DFT results

When Co2ZrIn in Fm-3m is calculated with r2SCAN, the volume is 15.6 Å³ per atom.

When LuBiO3 in Pnma is calculated with r2SCAN+rVV10, the volume is 15.5 Å³ per atom.

We ran r2SCAN on Gd2PtAl6Si4 in R-3m (remark: the magnetic order is undecided) and found that its net magnetic moment is 1.10 μB per atom.

When NaInSn2 in C2221 is calculated with r2SCAN, the formation energy is -0.21 eV per atom.

We ran r2SCAN+U on NiVO3 in Cc and found that its density is 5.31 g/cm³.

When Tl2CdTiTe4 in I-42m is calculated with r2SCAN+rVV10, the formation energy is -0.54 eV per atom.

When hexagonal GdInO3 is calculated with r2SCAN (remark: the magnetic order is undecided), the largest atomic moment is 6.87 μB, the magnetisation is 0.38 T and the lead of parallel spins over the best other order is -3 meV per magnetic atom.

We ran r2SCAN+rVV10 on Sc2SnF8 in Cmc21 and found that its net magnetic moment is 0.00 μB per atom.

When zircon-type LaPO4 is calculated with HSE06, the theoretical least direct gap is 7.29 eV. In the lab, LaPO4 (P21/c) shows an optical gap of 8.0 eV (host exciton creation energy near 10 K).

When SrCoTi2O6 in R3 is calculated with r2SCAN+U, the volume is 11.3 Å³ per atom.

We ran r2SCAN+rVV10 on Nb9Se in C2/m and found that its energy above competing phases is 37 meV/atom and its states at Fermi level is 0.81 per eV per atom.

We ran HSE06 on KBa4BiP2 in Cmcm and found that its theoretical band gap is 0.60 eV.

When Th2Be2C in R-3m is calculated with r2SCAN, the volume is 18.4 Å³ per atom.

When RbClO3 in R3m is calculated with PBE, the net magnetic moment is 0.00 μB per atom.

We ran r2SCAN on NiRhO4 in P2/m and found that its largest atomic moment is 0.51 μB, its magnetisation is 0.00 T, its size of the spin polarisation at Fermi level is 0.0 % and its lead of parallel spins over the best other order is -13 meV per magnetic atom.

When MnRu4Si3 in P4/mmm is calculated with PBE, the lead of parallel spins over the best other order is -63 meV per magnetic atom.

When CuCoO3 in R-3 is calculated with r2SCAN+U, the largest atomic moment is 0.92 μB, the magnetisation is 0.00 T and the lead of parallel spins over the best other order is -44 meV per magnetic atom.

When Zn(OH)2·H2O in Pna2_1 is calculated with r2SCAN+rVV10, the density is 3.02 g/cm³, the energy above competing phases is 25 meV/atom and the cohesive energy is 3.64 eV/atom.

We ran r2SCAN+rVV10 on LiEuF3 in Pm-3m and found that its theoretical least direct gap is 1.01 eV.

When CaPt in Pm-3m is calculated with PBE, the shear modulus is 20 GPa and the Young's modulus is 54 GPa.

When ScCuGe in R3m is calculated with r2SCAN, the volume is 16.7 Å³ per atom.

We ran HSE06 on MgAl2S4 in I-4 and found that its theoretical band gap is 4.41 eV. In the lab, MgAl2S4 (Pnma) shows a band gap of 4.14 eV (single crystal, 300 K, optical energy gap).

We ran PBE on KSbS2 in C2/c and found that its density is 2.99 g/cm³, its energy above competing phases is -38 meV/atom and its cohesive energy is 3.18 eV/atom. In experiments on it, the density is 3.19 g/cm³ (direct density measurement).

When PbSe in P6_3/mmc is calculated with r2SCAN+rVV10, the formation energy is -0.62 eV per atom. When PbSe (Fm-3m) is measured, the formation enthalpy is -102.9 kJ/mol (298 K).

When MgAl2H8 in C2/m is calculated with derived from G0W0 with the Bethe-Salpeter equation (from r2SCAN), the theoretical mismatch between the optical gap and 5.2 eV is 0.18 eV.

We ran r2SCAN on SrCuAs in P6_3/mmc and found that its theoretical least direct gap is 0.61 eV.

When MnVBr6 in R-3 is calculated with r2SCAN+U+rVV10, the density is 4.69 g/cm³, the energy above competing phases is 103 meV/atom and the states at Fermi level is 0.04 per eV per atom.

When CaRuGeH in P4/nmm is calculated with r2SCAN, the density is 5.36 g/cm³, the energy above competing phases is 119 meV/atom, the cohesive energy is 4.16 eV/atom and the states at Fermi level is 0.40 per eV per atom.

When KCdP in P4/nmm is calculated with r2SCAN, the formation energy is -0.48 eV per atom.

When Li3LaSb2 in P-3m1 is calculated with r2SCAN, the volume is 23.2 Å³ per atom.

When Lu2O2Se in I4/mmm is calculated with r2SCAN, the density is 9.24 g/cm³, the energy above competing phases is 66 meV/atom and the cohesive energy is 6.66 eV/atom.

We ran r2SCAN+rVV10 on HgCd3 in R-3m and found that its formation energy is 0.01 eV per atom. Experimentally, HgCd3 (phase not stated) has a formation enthalpy of -6.52 kJ/mol.